HfN3TiZr [#44] | DFT-PBEsol | lattice constant a: 3.135 Å | lattice constant b: 4.441 Å | lattice constant c: 9.396 Å | density: 9.130 g/cm³ | mean distance to the nearest neighbour: 2.187 Å
ordered In0.25Ga0.5Al0.25Se [#156] | HSE06@PBE | calculated smallest direct gap: 1.570 eV
Mg3P2 [Pn-3m] | DFT-HSE06 | calculated band gap: 1.75 eV [expt.: Mg3P2 (Ia-3): band gap 1.6 eV (approximate value)]
L12 AlFe3 [#221], ferromagnetic | DFT (LDA) | density of states within about 0.4 eV of the Fermi level: 0.650 states/eV per atom | spin polarisation near the Fermi level: -44.01 % | largest spin moment on one atom: 2.362 μB [expt.: AlFe3 (Fm-3m): ordered moment 1.46 μB (for Fe, Fe II site, average)]
CuAu-type In0.5Ga0.5As | DFT-PBE (remark: without LO-TO splitting) | top optical phonon: 224 cm⁻¹
HgTe [#154], (0001) plane strained biaxially by +0.5% | DFT-PBE | strain normal to the (0001) plane: -0.203 %
AlN [F-43m], -1.6% biaxial strain in the (001) plane | PET-OMAD-S+D3(BJ) (machine-learned potential) | energy relative to the unstrained cell: 4.685 meV/atom | mean in-plane stress, positive in tension: -4.665 GPa
Ga2SeTe2 [#166] | rev-vdW-DF2 | density of states within about 0.2 eV of the Fermi level: 0.418 states/eV per atom
Al3As2BP2 [#25] | DFT (LDA) | energy of formation: -0.31 eV per atom
ordered Ge0.125Si0.875 [#6], +1.2% [001] uniaxial strain | GFN1-xTB (tight binding) | energy relative to the unstrained cell: 1.216 meV/atom | uniaxial stress, positive in tension: 1.458 GPa
SnZr2WS8 [P3m1] | DFT (LDA) | density of states within about 0.4 eV of the Fermi level: 0.209 states/eV per atom
AlN6Sc5 [#155] | DFT (LDA) | calculated smallest direct gap: 1.552 eV
B3NP2 [Imm2], +3% biaxial strain in the (100) plane | DFT-PBEsol | longest distance from N to its first shell of neighbours: 1.738 Å | strain normal to the (100) plane: -0.675 %
HfO8Ti2V [#65], (010)-plane biaxial strain: +1.6%, cell clamped out of plane | DFT-PBE | net moment: 0.08 μB per atom
Ni5P4Ti3 [#6] | DFT-PBE | volume: 12.2 Å³ per atom
ordered W0.25Mo0.75S2 [#25], at 1.5 GPa | HSE06@PBE | calculated band gap: 1.16 eV
Al2CoCu [#123] | PET-OMat-S (machine-learned potential) | energy of formation: -0.41 eV per atom
GaSe4Ta4Te4 [#216] | DFT (LDA) (remark: doubtful: it includes the strain energy of another functional's geometry) | energy of formation: -0.53 eV per atom
BrINi, two-dimensional structure, ε_biax = +2% in plane | DFT-r2SCAN | largest spin moment on one atom: 1.471 μB
InGaP2 [Pmn21] | LAK | hole mass (harmonic mean over directions): 0.263 m_e
NbO4Ti [#31] | DFT-r2SCAN | volume: 11.1 Å³ per atom
N2Sr2Zn [#139], (001) plane strained biaxially by +2% | DFT-PBE (remark: without LO-TO splitting) | top optical phonon: 644 cm⁻¹
AuCsSe [#63] | r2SCAN+D3(BJ) | volume: 35.4 Å³ per atom [expt.: volume 35.34 Å³/atom (diffraction)]
GdIn4Ir [#11] | PBE+U | lattice constant a: 4.451 Å | lattice constant b: 7.622 Å | lattice constant c: 8.637 Å | β of the conventional cell: 104.9 °
InSe [#62] | DFT (LDA) | density of states within about 0.2 eV of the Fermi level: 0.263 states/eV per atom | energy relative to the Pnnm structure: 98.46 meV/atom
ordered W0.5Mo1.5N [#12], (010) plane strained biaxially by -2% | DFT-r2SCAN | longest distance from N to its first shell of neighbours: 2.150 Å | strain normal to the (010) plane: 1.377 %
HfSSe, two-dimensional structure | HSEsol | calculated smallest direct gap: 2.383 eV
Bi2NaNbO6 [#99] | GW (G₀W₀@PBE) | calculated band gap: 2.27 eV
BaBiFeO6Sr [#216], at 8 GPa | DFT-HSE06 (remark: not the ground state) | net moment: 0.32 μB per atom
O2Ti [#227], at 4.5 GPa | DFT-PBE | volume: 23.6 Å³ per atom [expt.: O2Ti (P42/mnm) at ambient pressure: volume 10.39 Å³/atom (diffraction)]
ordered Ge2.5Sn0.5N4 [#6] | DFT-PBEsol | volume: 13.1 Å³ per atom
InGaAl4N6 [P3m1] | DFT (LDA) (remark: doubtful: it includes the strain energy of another functional's geometry) | energy of formation: -1.29 eV per atom